DFT results

According to r2SCAN+rVV10, BaSn(BO₃)₂ (Pa3̄) has a bulk modulus B_0 of 124 GPa.
At the r2SCAN+rVV10 level, Tl₄SrI₆ (P4/mnc) shows a bulk modulus B_0 of 17 GPa.
According to r2SCAN, Zr₃GeO₈ (I4̄2m) has a bulk modulus B_0 of 219 GPa.
At the r2SCAN+rVV10 level, potassium azide (KN₃) (Pnnm) shows a bulk modulus B_0 of 20 GPa. When KN3 (I4/mcm) is measured, the bulk modulus is 18.6 GPa (powder, X-ray equation of state).
According to r2SCAN, LuNbC₂ (R3̄m) has a bulk modulus B_0 of 222 GPa.
According to r2SCAN, GdCo₂RhB₂ (Cmmm) has a bulk modulus B_0 of 207 GPa.
According to r2SCAN, DyPt₂Ga₃ (P6/mmm) has a bulk modulus B_0 of 143 GPa.
At the r2SCAN level, IrGa₂ (Cmcm) shows a bulk modulus B_0 of 180 GPa.
According to r2SCAN, BaHo₂O₄ (Pnma) has a bulk modulus B_0 of 131 GPa.
According to r2SCAN, Ba2TiSi2O8 (P4bm) has a bulk modulus B_0 of 90 GPa. When it is measured, the bulk modulus is 77.6 GPa (fresnoite, 298 K, adiabatic).
At the r2SCAN+rVV10 level, Ba2Se3S (Fmm2) shows a bulk modulus B_0 of 42 GPa.
According to r2SCAN, SrLaNi₄P₄ (P4/mmm) has a bulk modulus B_0 of 94 GPa.